Calculated properties

Within r2SCAN, Al₆N₄PAs in #156 is found to have a volume of 13.5 Å³ per atom. MgAlInGeO6 in R3 was studied in PBEsol, where its mean electron effective mass equals 0.29 electron masses. Cr₃FeS₄ in #121 was studied in HSE06, where its density of states within about 0.2 eV of the Fermi level equals 0.390 states/eV per atom, its spin polarisation near the Fermi level equals 100 % and its largest spin moment on one atom equals 3.442 μB. Within PBEsol, Pt₇Al in #225 ([111] axis strained uniaxially by +1%) is found to have a calculated band gap of 0.00 eV. MgZn₂Cl₆ in #12 ((001) biaxial strain, ε = -1.5%) was studied in r²SCAN+rVV10, where its calculated smallest direct gap equals 5.195 eV. Ba₂Ag₂Pd₂Sb₃ in #119 was studied in PBEsol, where its density of states within about 0.2 eV of the Fermi level equals 0.217 states/eV per atom, its shear modulus (Hill average) equals 26.58 GPa, its Young's modulus (Hill average) equals 69.75 GPa, its elastic constant C11 equals 105.2 GPa, its elastic constant C12 equals 32.75 GPa and its elastic constant C13 equals 45.22 GPa. CClN in I4mm (at 1.5 GPa) was studied in PET-OMAD-S+D3(BJ) (machine-learned potential), where its volume equals 19.3 Å³ per atom. In experiments on CClN (Pmmn) at ambient pressure, the volume is 21.63 Å³/atom (diffraction). AgCuHgGeTe₄ in #82 ([110] axis strained uniaxially by +0.8%) was studied in PET-OMAD-S (machine-learned potential), where its energy relative to the unstrained cell equals 0.227 meV/atom and its uniaxial stress, positive in tension equals 0.326 GPa. Within r2SCAN, La8Pt2Se2TeS3 in C2/m (-2.25% biaxial strain in the (100) plane) is found to have a longest distance from Se to its first shell of neighbours of 3.125 Å and a strain normal to the (100) plane of 1.171 %. Within r²SCAN+D3(BJ), C₂₄H₁₈N₆ in #2 (P = 1 GPa) (remark: doubtful: two programs disagree under rVV10) is found to have a lattice constant c of 9.312 Å and a change in volume of -6.827 %. In experiments on C24H18N6 (P-1), a = 6.899, b = 8.655, c = 9.67 Å (single crystal, 298 K, single-crystal X-ray diffraction, on the paper's own axes). TiSn2 in Fddd was studied in r2SCAN, where its density equals 7.038 g/cm³, its mean distance to the nearest neighbour equals 2.863 Å, its lattice constant a equals 5.679 Å, its lattice constant b equals 9.820 Å, its lattice constant c equals 19.31 Å and its mean distance from the Ti site to its 10 nearest neighbours equals 2.895 Å. Within PBEsol, Mg₂Zn₂S₂TeSe in #6 is found to have a formation energy of -0.89 eV per atom. Within evGW@r²SCAN, LiBa4Ta3O12 in Im-3m is found to have a calculated smallest direct gap of 5.305 eV and a median energy of the optical transitions of 11.02 eV. Within LAK, Pb₃SSe₂ in #15 (remark: doubtful: it includes the strain energy of another functional's geometry) is found to have a formation energy of -0.72 eV per atom. Within r2SCAN, Mg₂SiGeO₆ in #1 is found to have a lattice constant a of 2.888 Å, a lattice constant b of 5.839 Å, a lattice constant c of 6.636 Å, a density of 3.812 g/cm³, a mean distance to the nearest neighbour of 1.769 Å and a shortest distance from Mg to its first shell of neighbours of 1.822 Å. Within WC, La₃LuIn₄ in #123 is found to have a density of states within about 0.2 eV of the Fermi level of 0.613 states/eV per atom.